Volume: calculated and measured

C3H9Cl3N2Si (P21/c). Calculations give 11.82 Å³/atom with r2SCAN+rVV10. Measurements give 12.25 Å³/atom (diffraction).

Sr3P4 (Fdd2). Calculations give 25.05 Å³/atom with PET-OMAD-S (machine-learned potential), 26.12 Å³/atom with r²SCAN, 26.36 Å³/atom with PET-OMat-S (machine-learned potential), 25.74 Å³/atom with r2SCAN+rVV10, 26 Å³/atom with HSE, 23.86 Å³/atom with PET-OMAD-S+D3(BJ) (machine-learned potential), 25.16 Å³/atom with GGA-PBEsol and 26.55 Å³/atom with GGA-PBE. Measurements give 25.90 Å³/atom (diffraction).

C6H6Cl2CuN4 (P21). Calculations give 11.01 Å³/atom with r2SCAN+rVV10. Experiment gives 11.55 Å³/atom (298 K, diffraction).

Rb2ZnCl4 (Pnma). Calculations give 29.26 Å³/atom with r2SCAN+rVV10 and 30.66 Å³/atom with r²SCAN. In the lab it is 30.21 Å³/atom (diffraction).

CuCl (F-43m). Calculations give 21.32 Å³/atom with B3LYP. In the lab it is 19.90 Å³/atom (diffraction).

tetragonal AgInS2. Calculations give 24.27 Å³/atom with PBE+D3, 26.39 Å³/atom with RPBE, 23.31 Å³/atom with DFT-LDA, 23.85 Å³/atom with GGA-PBEsol, 23.85 Å³/atom with HSEsol, 24.76 Å³/atom with PBE0, 25.23 Å³/atom with GGA-PBE and 24.59 Å³/atom with MS2. Measurements give 24.16 Å³/atom (diffraction).

C9H6N2O5 (P-1). Calculations give 9.66 Å³/atom with r2SCAN+rVV10. Experiment gives 10.42 Å³/atom (293 K, diffraction).

RbSb4F13 (I4/m). Calculations give 16.16 Å³/atom with r2SCAN+D3, 16.52 Å³/atom with HSE06+D3 and 15.82 Å³/atom with r2SCAN+rVV10. Measurements give 16.92 Å³/atom (diffraction).